First-principles data

* LaInCu2O4 (P2/m): GGA-PBEsol V/N 15.7 Å^3/atom
* AlRh$_2$Nb (Fm$\bar{3}$m, #225): r2SCAN+rVV10 V/N 14.8 Å^3/atom
* Rh$_6$AlHf$_2$Sc$_3$ (Immm, #71): GGA-PBEsol density 9.858 g/cc, average nearest-neighbor distance 2.713 Å, unit-cell parameter a 4.518 Å, unit-cell parameter b 6.258 Å, cell parameter along the c axis 13.54 Å, mean separation ⟨d⟩ between hafnium and its 8 closest neighbors 2.752 Å
* IrAsTe (P2$_1$3, #198): GGA-PBEsol relative permittivity ε$_r$ (electronic contribution, averaged over directions) 19.24, long-wavelength index of refraction (isotropic average) 4.387, birefringence Δn (n$_e$ − n$_o$) 0.000
* AlAuHf (F$\bar{4}$3m, #216), (001) in-plane biaxial strain of -0.5%: HSE calculated smallest direct gap 1.097 eV
* Al$_2$CuPt$_3$ (P3m1, #156), +3.6% (0001) biaxial strain, out-of-plane dimension fixed: r²SCAN lowest ω$_{opt}$(Γ) (< 0 if imaginary) 28.52 cm-1
* Ni$_2$TiZrGe$_4$ (P4mm, #99), at 10 GPa: r²SCAN unit-cell parameter a 3.670 Å, cell parameter along the c axis 8.516 Å, density 7.919 g/cc, average nearest-neighbor distance 2.494 Å
* MgCaAsCl (R$\bar{3}$m, #166): rVV10 bulk modulus K 36 GPa
* CaHfSi2O7 (C2): r²SCAN static dielectric constant 11.2
* Bi$_2$Ca$_2$Ba (P$\bar{3}$m1, #164): r²SCAN C$_{33}$ 40.21 GPa, C$_{44}$ 22.87 GPa, maximum phonon frequency at Γ (simulation cell) 172.8 cm-1, Poisson's ratio (Voigt–Reuss–Hill average) 0.253, polycrystalline P-wave velocity 3.171 km s⁻¹, polycrystalline shear wave velocity 1.825 km s⁻¹
* CaAu5 (P6/mmm): GGA-PBEsol c-axis resistivity–mean free path product 8.843 10⁻¹⁶ Ω m²
* SnZn$_2$SrGe (I4mm, #107), with the lattice vectors of SrZn$_2$GaGe: LDA near-Fermi-level density of states (DOS, window half-width ≈ 0.2 eV) 0.340 states/eV per atom
* Li$_2$MgSiSSe$_3$ (Cm, #8): HSE12 calculated smallest direct gap 3.899 eV
* In$_2$AgCuSe$_4$ (I$\bar{4}$, #82): LDA maximum phonon frequency at Γ (simulation cell) 218.2 cm-1
* NaCu2PSe2S2 (Fmm2): LDA formation energy from the elements -0.46 eV atom⁻¹
* wolframite-type zinc tungsten oxide, -2% axial strain in the [010] direction: LDA V/N 10.6 Å^3/atom; vs experiment: unstrained ZnWO4 (P2/c): volume 11.03 Å³/atom (diffraction)
* GaAuS$_2$ (P4$_2$/m, #84): PBEsol+D3(BJ) (remark: doubtful: it relaxed to a cell whose proportions differ from the given one's by over 8%) average electron effective mass 0.73 m_e
* AlIn$_6$P$_7$ (R3m, #160): GGA-PBEsol formation energy from the elements -0.25 eV atom⁻¹
* Ge$_2$ZrTiO$_8$ (Imm2, #44): AM05 calculated bandgap energy 1.50 eV
* Cd$_4$MgTe$_5$ (I$\bar{4}$, #82): r²SCAN average electron effective mass 0.12 m_e
* PtSnS$_2$TeSe (C2/m, #12), -2.4% axial strain in the [010] direction: LDA calculated smallest direct gap 0.802 eV
* Bi$_2$CoO$_6$ (P$\bar{3}$1m, #162): r2SCAN+rVV10 near-Fermi-level density of states (DOS, window half-width ≈ 0.2 eV) 0.267 states/eV per atom, spin polarisation near the Fermi level -93.60 %, largest on-site spin moment 2.702 μ_B
* Zn$_2$Si$_2$P$_2$SbAs (P1, #1): r²SCAN V/N 21.4 Å^3/atom
* orthorhombic CuSrO$_2$, [010], [001] shear strain component = +1.2%: PET-OMat-S (machine-learned potential) strain energy E$_s$ 0.454 meV/atom, shear component of the stress tensor 0.819 GPa
* InNiCu$_2$ (P4/mmm, #123): GGA-PBEsol C$_{13}$ 122.1 GPa, C$_{33}$ 192.5 GPa, C$_{44}$ 70.56 GPa, Poisson's ratio (Voigt–Reuss–Hill average) 0.346, polycrystalline P-wave velocity 4.789 km s⁻¹, polycrystalline shear wave velocity 2.326 km s⁻¹
* BiIn$_2$Ni$_4$Ti$_4$Sb (I$\bar{4}$, #82): PBEsol+U V/N 16.7 Å^3/atom
* InAl4Sb3As2 (R3m): optB88-vdW average electron effective mass 0.08 m_e
* GaCoHfMg (F$\bar{4}$3m, #216): LDA calculated bandgap energy 0.00 eV
* RhSbSe (P2$_1$3, #198), at 10 GPa: LDA V/N 18.0 Å^3/atom
* LiRbGeF$_6$ (P312, #149), [0001], [1$\bar{1}$00] shear strain component = +1.2%: r²SCAN (remark: without LO-TO splitting) highest phonon wavenumber at q = 0 (without LO–TO splitting) 612 cm-1
* Y2MoWO8 (C2): HSE net magnetic moment μ 0.17 μ_B/atom
* Al$_2$Co$_3$Nb (P4/mmm, #123): r²SCAN near-Fermi-level density of states (DOS, window half-width ≈ 0.4 eV) 0.510 states/eV per atom